Computed values

Within r2SCAN+U, NaCo2(SeO4)2(OH)2 (P-1) is found to have a volume per atom of 11.2 Å^3/atom.
Within r2SCAN+rVV10, Ga$_3$PSe$_3$ (Pc) is found to have a volume per atom of 23.1 Å^3/atom.
Within r2SCAN+rVV10, K$_4$GaF$_5$ (P1) is found to have a volume per atom of 18.1 Å^3/atom.
Within r²SCAN, Y$_2$PtTl (P2$_1$/m) is found to have a volume per atom of 24.9 Å^3/atom.
Within r²SCAN, MgZnGa (P4/nmm) is found to have a volume per atom of 17.7 Å^3/atom.
Within r²SCAN, RbPbThF$_7$ (P2$_1$/m) is found to have a volume per atom of 17.5 Å^3/atom.
Within r²SCAN, Cs$_2$TlAlH$_6$ (Fm$\bar{3}$m) is found to have a volume per atom of 17.2 Å^3/atom.
RbNbBr$_6$ (F$\bar{4}$3m) was studied in HSEsol, where its volume per atom equals 36.2 Å^3/atom.
ArCsZnCl3 (P21) was studied in r²SCAN, where its volume per atom equals 31.6 Å^3/atom.
Within r²SCAN, YMnCo4 (Cmmm) is found to have a volume per atom of 14.6 Å^3/atom.
HoCuS$_2$ (Pnma) was studied in r²SCAN, where its volume per atom equals 20.4 Å^3/atom. When it is measured, the volume is 20.76 Å³/atom (diffraction).
Within r²SCAN, V$_3$Cr$_2$B$_2$C$_3$ (Cmmm) is found to have a volume per atom of 8.7 Å^3/atom.
Within PBE, KNO3 (P31) is found to have a volume per atom of 15.6 Å^3/atom. Experiment gives KNO3 (R3m) a volume of 15.53 Å³/atom (298 K, diffraction).
ZrH$_3$(BH$_4$) (P$\bar{4}$3m) was studied in r2SCAN+D4, where its volume per atom equals 7.3 Å^3/atom.
Cs5NaAs2 (R-3m) was studied in r2SCAN+rVV10, where its volume per atom equals 42.3 Å^3/atom.
chalcopyrite magnesium silicon arsenide (I$\bar{4}$2d) was studied in HSE06, where its volume per atom equals 23.4 Å^3/atom.
Within r²SCAN, lead hafnium oxide (C2/m) is found to have a volume per atom of 14.5 Å^3/atom. In experiments on PbHfO3 (Pbam), the volume is 13.97 Å³/atom (diffraction).
KCuSe (P63/mmc) was studied in r²SCAN, where its volume per atom equals 24.1 Å^3/atom.
Within PBE, SiB$_5$C (C2/m) is found to have a volume per atom of 8.9 Å^3/atom.
(C2H6O)(Br2) (C2/c) was studied in r2SCAN+D4, where its volume per atom equals 14.5 Å^3/atom.
Hg$_3$GaAsSCl$_4$ (P6$_3$mc) was studied in r2SCAN+rVV10, where its volume per atom equals 26.9 Å^3/atom.
Within r²SCAN, RhCu$_2$ (I4/mmm) is found to have a volume per atom of 12.4 Å^3/atom.
Within r²SCAN, Te4O11F2 (C2221) is found to have a volume per atom of 11.2 Å^3/atom.
Within r2SCAN+U, ferric antimonate (Cm) is found to have a volume per atom of 11.1 Å^3/atom.
Within r²SCAN, ReGaGe (I4mm) is found to have a volume per atom of 14.4 Å^3/atom.
B2 TiCo was studied in PBE, where its volume per atom equals 13.3 Å^3/atom.
Within r²SCAN, Cu2MnCl4 (Cmmm) is found to have a volume per atom of 20.3 Å^3/atom.
Within r2SCAN+U+rVV10, bismuth manganese trioxide (C2/c) is found to have a volume per atom of 12.3 Å^3/atom.
lutetium sesquiselenide (Pnma) was studied in r2SCAN+rVV10, where its volume per atom equals 24.3 Å^3/atom.
LiMnFeO$_4$ (Imma) was studied in PBE, where its volume per atom equals 9.8 Å^3/atom.
KMnS2 (C2/c) was studied in r2SCAN+rVV10, where its volume per atom equals 25.7 Å^3/atom.
AlBBeO₄ (R3) was studied in PBE0, where its volume per atom equals 8.5 Å^3/atom.